First-principles data

Fe8CN [Fm-3m, #225]
functional: r²SCAN+rVV10
volume: 11.0 Å³ per atom

GaAlSbP [P3m1]
functional: DFT-PBEsol
calculated bandgap: 0.00 eV

orthorhombic Sr2Ge [Pnma, #62], (1 1 0) slab, 4.4 Å thick film
functional: PBE+D3(BJ)
vacuum work function: 1.04 eV

MoS2, isolated sheet, with -2.4% equibiaxial strain applied in the sheet plane
functional: RPBE
valence band maximum below the vacuum level: 5.71 eV

BaFe2Al9 [P6/mmm]
functional: DFT (r2SCAN)
DOS within ~0.4 eV of E_F: 0.569 states/eV per atom

Ag2TaSbO6 [R-3, #148]
functional: DFT-PBE
low-frequency dielectric constant: 29.6

Co2Pd [P-3m1, #164]
functional: DFT (LDA)
a: 2.568 Å
c: 6.143 Å
crystal density: 10.62 g cm⁻³
mean nearest-neighbour distance: 2.434 Å
min. internuclear distance: 2.367 Å

CoAgCu [P3m1], Mn substituting for Co, 11.1% Mn
functional: DFT-PBEsol
remark: not the ground state
a: 2.649 Å
c: 6.471 Å
⟨d⟩ from the doped site to its 12 NNs: 2.677 Å
relative change in mean atomic volume: 1.022 %

β-Sn [I4_1/amd, #141]
functional: WC
calculated bandgap: 0.00 eV
measured: band gap 0 eV (a metal, no gap)

CoAg, slab model of the (11-20) surface, thickness ≈ 8 Å, Al substituted for the outermost Ag
functional: DFT-PBEsol
vacuum work function: 4.32 eV

ScInAlN3 [P3m1, #156]
functional: DFT (r2SCAN)
calculated widest band gap in the vicinity of the Fermi level: 2.134 eV
calculated highest occupied to lowest unoccupied eigenvalue gap: 2.134 eV

Ta4BC [P4/mcc, #124], W-on-Ta substitution, 1 out of 16
functional: DFT (r2SCAN)
remark: doubtful: the cells may differ in a second way, such as a distortion that only some of them made, so their differences needn't come from the stated change
a: 5.644 Å
c: 4.959 Å
⟨d⟩ from the doped site to its 4 NNs: 2.389 Å
relative change in mean atomic volume: -0.573 %

gamma-AlH3
functional: DFT-PBE
a: 5.455 Å
unit-cell edge length b: 7.433 Å
c: 5.811 Å
crystal density: 1.269 g cm⁻³
mean nearest-neighbour distance: 1.718 Å
min. internuclear distance: 1.698 Å
measured: a = 5.381, b = 7.356, c = 5.775 Å (synchrotron X-ray powder diffraction, on the paper's own axes); AlH3 (R-3c): density 1.42 g/cm³

In6Se5S [Cm, #8], isolated sheet, 2-layer
functional: SevenNet-0+D3(BJ) (machine-learned potential)
cleavage energy E_cl: 0.29 J/m²

Cu3AgCl4 [P-43m, #215]
functional: DFT-PBEsol
directionally averaged hole effective mass (harmonic mean): 0.650 m0
excess enthalpy over a mechanical mixture of F-43m CuCl and F-43m AgCl: 8.365 meV atom⁻¹

Hf2TiN3 [I4/mmm, #139], Nb-on-Hf substitution, 1 out of 10
functional: DFT-PBEsol
a: 3.119 Å
c: 13.23 Å
⟨d⟩ from the doped site to its 6 NNs: 2.229 Å
relative change in mean atomic volume: -0.536 %

CoNiGeSi [Pmc2_1, #26], (0 1 0) slab, 17.8 Å thick film
functional: DFT-PBE
DOS within ~0.2 eV of E_F: 0.380 states/eV per atom

D022 NbPd3 [I4/mmm], (100) surface, 5.9 Å film
functional: DFT-PBE
DOS within ~0.2 eV of E_F: 0.971 states/eV per atom

Sn3S4Te2 [P3m1]
functional: PBE+D3(BJ)
volume: 24.9 Å³ per atom

Ga4Se3S [P3m1], neutral Se-on-S antisite, 32-atom cell
functional: PBE+D3(BJ)
average outward displacement of the defect's nearest neighbors: 0.041 Å
largest host-atom relaxation distance: 0.041 Å

γ-Co2Zn11, neutral missing Zn atom (site 2 of 3), 26-atom supercell, Zn-rich conditions
functional: DFT-PBEsol
formation energy: 0.87 eV

Mo [Im-3m, #229]
functional: DFT-PBE
DOS within ~0.2 eV of E_F: 0.606 states/eV per atom
average Fermi velocity: 8.262 10⁵ m/s

SrSe2 [I4/mcm, #140], neutral missing Sr atom, 24-atom supercell, Se-rich conditions
functional: DFT-PBEsol
formation energy: 0.96 eV

hexagonal Na3Sb [P6_3/mmc, #194], (10-10) slab, 9.2 Å thick film
functional: hybrid DFT (HSE06)
remark: doubtful: the step to a band edge, which was taken from another method's bands, may not hold here
calculated bandgap: 0.00 eV
measured: Na3Sb (hexagonal, P63/mmc): band gap 1.1 eV (n-type photocathode)

TaSiC2 [P6_3mc, #186], (11-20) slab, 8.0 Å thick film
functional: DFT-PBE
DOS within ~0.2 eV of E_F: 0.329 states/eV per atom

SnSi5N8 [Pm, #6], O-on-N substitution (site 4 of 8), x_O = 4.17%
functional: DFT (r2SCAN)
a: 7.783 Å
unit-cell edge length b: 2.977 Å
c: 7.947 Å
⟨d⟩ from the doped site to its 2 NNs: 1.684 Å
relative change in mean atomic volume: 1.076 %

tetragonal LLTO (LiLaTi2O6)
functional: MACE-MPA-0 (machine-learned potential)
volume: 11.9 Å³ per atom

LaYSc2O6 [I-42m, #121]
functional: DFT-PBEsol
volume: 12.5 Å³ per atom

NbVN2 [P3m1]
functional: WC
DOS within ~0.2 eV of E_F: 0.514 states/eV per atom
average Fermi velocity: 2.784 10⁵ m/s

MgTe, slab model of the (10-10) surface, thickness ≈ 12 Å, Se substituted for the outermost Te
functional: LAK
conduction band minimum below the vacuum level: 3.01 eV

LuF3 [P-3m1, #164], (11-20) slab, 3.9 Å thick film
functional: DFT-PBE
valence band maximum below the vacuum level: 9.73 eV

In2Ga3As5 [R3m, #160]
functional: DFT-PBEsol
a: 4.124 Å
c: 50.69 Å
crystal density: 5.426 g cm⁻³
mean nearest-neighbour distance: 2.496 Å
min. internuclear distance: 2.446 Å